Q: What does r²SCAN give for a neutral vacant Tb site in tetragonal TbFe2Si2 (I4/mmm, No. 139) (25-atom supercell) (remark: not the ground state; doubtful)?
A: The density of states N(E) averaged over approximately E$_{F}$ ± 0.4 eV is 0.781 states/eV per atom, the spin polarisation of the electronic states near the Fermi level is -40.43 %, the total spin moment per cell is 31.19 Bohr magnetons and the maximum atom-resolved spin moment is 5.889 Bohr magnetons.

Q: What does GGA-PBEsol give for Cd at the In position in tetragonal copper indium aluminum selenide (Cu$_{2}$InAlSe$_{4}$) (I-42m) (1/4 substitution)?
A: The ΔE$_{sub}$ is 0.3 eV.

Task: estimate the r2SCAN+SOC result for Pb at the Sn position (site 1 of 2) in orthorhombic SnSiGe$_{2}$ (Pmc2$_{1}$) (1/8 substitution) (remark: doubtful: it includes the strain energy of another functional's geometry).
Answer: ΔE$_{sub}$ 0.5 eV

Q: What does rVV10 give for rhombohedral Mn$_{2}$SSe$_{2}$ (R-3m)?
A: The density of states N(E) averaged over approximately E$_{F}$ ± 0.2 eV is 0.547 states/eV per atom, the spin polarisation of the electronic states near the Fermi level is 17.42 %, the maximum atom-resolved spin moment is 3.649 Bohr magnetons, the E$_{MAE}$ (easy axis > 0) is -0.039 meV atom⁻¹, the magneto-crystalline anisotropy energy (MAE) per volume (positive values favour an easy axis) is -0.317 MJ/m³ and the atomic orbital magnetic moment (most magnetic element) is 0.021 Bohr magnetons.

Q: What does GGA-PBEsol give for the (010) surface plane of monoclinic vanadium aluminum oxide (VAlO$_{3}$) (P2$_{1}$/m) (d$_{slab}$ = 12.2 Å) (remark: not the ground state; doubtful: the cell isn't fully relaxed)?
A: The maximum atom-resolved spin moment is 1.461 Bohr magnetons.

Q: What does GGA-PBEsol give for monoclinic Na$_{2}$ScSbSeS$_{3}$ (Pm)?
A: The ε(0) is 28.

Q: What does r²SCAN give for monoclinic intermetallic HfNb$_{2}$Sn (P2$_{1}$/m)?
A: The density of states N(E) averaged over approximately E$_{F}$ ± 0.2 eV is 0.790 states/eV per atom.

Task: estimate the r2SCAN+rVV10 result for MgSc5Cu4Ni2 (Cm) (remark: doubtful: it includes the strain energy of another functional's geometry).
Answer: ΔH$_{mix}$ relative to MgSc$_{5}$Cu$_{6}$ (Immm) and MgSc$_{5}$Ni$_{6}$ (Immm) 2.022 meV atom⁻¹

Q: What does OFR2 give for a (11-20) thin film of magnesium zinc phosphide (MgZn$_{2}$P$_{2}$) (~8 Å thick, indexed on the ordered crystal's axes)?
A: The CBM depth below vacuum is 3.5 eV.

Task: estimate the HISS result for Ta at the Zr position (site 2 of 2) in triclinic yttrium zirconium oxide (Y$_{4}$Zr$_{3}$O$_{12}$) (P-1) (1/6 substitution).
Answer: calculated widest DOS gap near the Fermi level E$_{F}$ 4.504 eV, calculated E$_{LUMO}$ − E$_{HOMO}$ 2.181 eV, total spin moment per cell 1 Bohr magnetons and maximum atom-resolved spin moment 0.455 Bohr magnetons

Q: What does BLYP give for a (0001) thin film of Ge$_{3}$N$_{4}$ (thickness: approx. 8 Å)?
A: The CBM depth below vacuum is 5.0 eV.

Task: estimate the r2SCAN+SOC result for orthorhombic Ca$_{2}$MgSbBi (Cmc2$_{1}$).
Answer: calculated minimum direct band gap 0.724 eV

Task: estimate the SCAN+rVV10 result for orthorhombic intermetallic TaVIrCo$_{2}$ (Cmmm) (remark: doubtful: it includes the strain energy of another functional's geometry).
Answer: ΔH$_{mix}$ relative to Ta$_{2}$IrCo$_{2}$ (P4/mbm) and V$_{2}$IrCo$_{2}$ (P4/mbm) 29.87 meV atom⁻¹

In the lab, undoped Bi2Se3 (quintuple-layer structure, R-3m) shows a band gap of 0.3 eV (ARPES).
Task: estimate the r2SCAN+D3(BJ)-ATM result for Te at the Se position (6-fold site) in rhombohedral Bi$_{2}$Se$_{3}$ (R-3m) (1/21 substitution).
Answer: calculated widest DOS gap near the Fermi level E$_{F}$ 0.716 eV and calculated E$_{LUMO}$ − E$_{HOMO}$ 0.716 eV

Task: estimate the HSE result for a neutral Cu-on-Ge antisite defect in triclinic CuGeF$_{6}$ (P-1) (periodic cell with 32 atoms) (remark: doubtful).
Answer: calculated widest DOS gap near the Fermi level E$_{F}$ 2.150 eV

Q: What does r2SCAN+SOC give for the (110) surface plane of monoclinic scandium zirconium carbide (Sc$_{2}$Zr$_{3}$C$_{4}$) (C2/m) (d$_{slab}$ = 12.5 Å)?
A: The work function φ is 3.4 eV.

Q: What does GGA-PBEsol give for rhombohedral GeSi$_{6}$C (R3m)?
A: The density of states N(E) averaged over approximately E$_{F}$ ± 0.4 eV is 0.077 states/eV per atom.

Q: What does rigid-ion Morse (force field) give for monoclinic barium strontium magnesium oxide (BaSr$_{2}$Mg$_{3}$O$_{6}$) (C2)?
A: The bulk modulus B$_{0}$ is 70 GPa.

Q: What does HSE give for the (001) surface plane of orthorhombic thallium iodide (TlI$_{3}$) (Pnma) (d$_{slab}$ = 19.1 Å)?
A: The calculated bandgap is 2.7 eV.

Task: estimate the HSE result for a neutral Ti-on-W antisite defect in cubic intermetallic TiNbWAl (F-43m) (periodic cell with 32 atoms).
Answer: density of states N(E) averaged over approximately E$_{F}$ ± 0.4 eV 0.421 states/eV per atom

Task: estimate the HSE result for triclinic Rb$_{2}$I$_{2}$Cl$_{11}$F (P1) (dopants close together) (remark: doubtful: it includes the strain energy of another functional's geometry).
Answer: binding energy E$_{b}$ of the defect pair (negative for attraction) -0.035 eV

Q: What does GGA-PBEsol give for tetragonal Y$_{2}$Sc$_{2}$CSn$_{2}$ (I4/mmm)?
A: The isotropic shear modulus μ (Hill approximation) is 53.37 GPa, the Young's modulus E in the Hill approximation is 131.5 GPa, the single-crystal elastic constant C11 is 183.6 GPa, the single-crystal elastic constant C12 is 43.10 GPa, the single-crystal elastic constant C13 is 29.37 GPa and the single-crystal elastic constant C33 is 168.0 GPa.

Task: estimate the HSE result for a neutral P-site vacancy (site 1 of 3) in trigonal Ga$_{4}$P$_{3}$Sb (P3m1) (periodic cell with 32 atoms).
Answer: calculated E$_{LUMO}$ − E$_{HOMO}$ 0.000 eV

Q: What does HISS give for Sr at the Ba position in hexagonal barium palladium telluride (BaPdTe) (P6$_{3}$/mmc) (1/8 substitution)?
A: The calculated widest DOS gap near the Fermi level E$_{F}$ is 0.789 eV and the calculated E$_{LUMO}$ − E$_{HOMO}$ is 0.789 eV.